formula, symmetry, observed, functional, remark, V/N [Å^3/atom]
Te2P2S, C2/m, -, HSE06+D3(BJ), -, 21.4
ordered Mo2.5W0.5Al4, No. 38, -, DFT-r2SCAN, -, 15.2
LiAgUF8, No. 119, -, DFT-r2SCAN, -, 14.5
ordered Mg0.75Hg0.25Te0.75Se0.25, No. 160, -, mBEEF, -, 32.3
KSrBr3, No. 63, -, r2SCAN+rVV10, -, 34.4
Cu2GeSe3, No. 36, "Cu2GeSe3 (Cc): volume 21.48 Å³/atom (293 K, diffraction)", DFT-PBEsol, -, 21.1
Ag5Al, No. 164, -, DFT-r2SCAN, -, 17.0
ordered In0.25Al0.625Ga0.125Te0.5S0.5, No. 8, -, r2SCAN+D3(BJ), -, 27.0
BaZn, No. 221, -, DFT-r2SCAN, -, 33.9
Hf2ZrPt3Al3, No. 38, -, PBEsol+SOC, -, 17.2
Sr2ZnP2, No. 72, -, DFT-HSE06, -, 25.1
L21 FeCo2Ga, -, volume 11.80 Å³/atom (diffraction), DFT-r2SCAN, -, 11.4
B2CSe, No. 122, -, DFT-r2SCAN, -, 9.9
Sc4BiSe3, No. 69, -, PET-OMat-S (machine-learned potential), -, 22.4
ordered ZnTe0.75S0.25, No. 215, -, DFT-PBEsol, -, 25.6
BaPbUCoO6, No. 216, -, OFR2, doubtful, 13.2
InGaAl4Sb6, No. 8, -, PET-OMAD-S (machine-learned potential), -, 29.9
Ba2SrSnTe4, No. 38, -, DFT-HSE06, -, 40.1
Cs2PdTe2, No. 12, -, DFT-r2SCAN, -, 39.1
Bi5SbTe8S, Cm, -, MACE-MPA-0+D3(BJ) (machine-learned potential), -, 32.6
YZn2Ge2, No. 63, -, DFT-PBEsol, -, 17.7
HfZr2Rh2NiAl3, No. 38, -, DFT-r2SCAN, -, 16.6
Ru4Ni3, No. 12, -, DFT-r2SCAN, -, 12.3
ordered TiTa0.5Nb1.5, No. 2, -, r2SCAN+D3(BJ)-ATM, -, 17.5